| crystal | symmetry | expt. | method | result |
|---|---|---|---|---|
| ZnGa2SnN4 | Pc | - | DFT-HSE06 | theoretical smallest direct band-gap energy E_g,dir 2.14 eV; theoretical E_g^SOC 2.14 eV |
| MgCdZn2S4 | I-4 | - | DFT-HSE06 | theoretical smallest direct band-gap energy E_g,dir 3.22 eV; theoretical E_g^SOC 3.20 eV |
| orthorhombic GeSi | Pnma, orthorhombic | Si0.5Ge0.5 (alloy, amorphous): optical gap 1.43 eV (film, hydrogenated a-Si,Ge:H, about 50 at.% Ge, magnetron sputtered, Tauc plot) | DFT-HSE06 | theoretical smallest direct band-gap energy E_g,dir 0.83 eV; theoretical E_g^SOC 0.78 eV |
| Sr2SnO3 | P21/c | - | DFT-HSE06 | theoretical smallest direct band-gap energy E_g,dir 2.78 eV; theoretical E_g^SOC 2.77 eV |
| monoclinic Cd3O2S | Cc, monoclinic | - | DFT-HSE06 | theoretical smallest direct band-gap energy E_g,dir 1.14 eV |
| monoclinic Si9O4N6 | Cm, monoclinic | - | DFT-HSE06 | theoretical smallest direct band-gap energy E_g,dir 1.98 eV |
| tetragonal Al4OsFe | I41/amd, tetragonal | - | DFT-HSE06 | theoretical smallest direct band-gap energy E_g,dir 1.31 eV; theoretical E_g^SOC 1.25 eV |
| orthorhombic-I zirconia | Pbca, orthorhombic | ZrO2 (monoclinic, P21/c): smallest direct gap 5.3 eV (electron energy loss spectroscopy) | DFT-HSE06 | theoretical smallest direct band-gap energy E_g,dir 5.52 eV |
| Y2Ge3S3Br3 | P-31m | - | DFT-HSE06 | theoretical smallest direct band-gap energy E_g,dir 0.87 eV; theoretical E_g^SOC 0.79 eV |
| rhombohedral UYO4 | R-3m, rhombohedral | - | DFT-HSE06 | theoretical smallest direct band-gap energy E_g,dir 2.87 eV |